Calculated properties

Formula  Space group  Case  experiment  Theory  Remark  Result
LaZrCo2SiGe  P2/m  1 + 1 superlattice  -  v2-sregTM  -  electronic density of states near the Fermi level (within about 0.4 eV) 0.687 states/eV per atom
Ag4Si2TeSSe4  Pmc21, No. 26  2/2 superlattice  -  DFT-PBEsol  -  formation energy per atom -0.20 eV per atom
lautite (CuAsS)  -  -  formation enthalpy -64.11 kJ/mol, or -0.2215 eV/atom (298 K, EMF with Cu+ solid electrolyte)  MACE-MPA-0 (machine-learned potential)  -  formation energy per atom -0.18 eV per atom
Cd2HgSe2Te  Imm2  -  -  PET-MAD-S 1.6 (machine-learned potential)  -  cell volume per atom 31.1 Å³ per atom
L12 VCo3  -  -  -  r2SCAN+rVV10  -  calculated E_gap 0.00 eV
MoCr5AlGa  P-4m2, No. 115  2/2 superlattice  -  DFT (r2SCAN)  -  cell volume per atom 12.4 Å³ per atom
Cr8InGa  P4/m, No. 83  1/1 superlattice  -  DFT-PBEsol  not the ground state; doubtful  589 nm reflectivity 62.55 %; index of refraction at 589 nm 4.758; index of refraction at 193 nm 1.564; extinction coefficient k at 193 nm 2.175
Zr3GaN  Cmcm, No. 63  -  -  DFT (r2SCAN)  -  calculated E_gap 0.00 eV
AgLaPt2Al2  P-3m1, No. 164  -  -  RPA@r2SCAN  -  formation energy per atom -0.87 eV per atom
FeNiCo6Al4  Pmmm, No. 47  1/1 superlattice  -  DFT-PBEsol  -  cell volume per atom 11.1 Å³ per atom
BaSrRuNbO6  F-43m, No. 216  1/1 superlattice  -  DFT-PBEsol  -  electronic density of states near the Fermi level (within about 0.4 eV) 0.333 states/eV per atom; electron spin polarization in an energy window around EF -38.99 %; highest spin magnetic moment among all atomic sites 0.730 Bohr magnetons
PtGe2  Fm-3m, No. 225  -  -  SCAN  doubtful: it includes the strain energy of another functional's geometry  formation energy per atom -0.48 eV per atom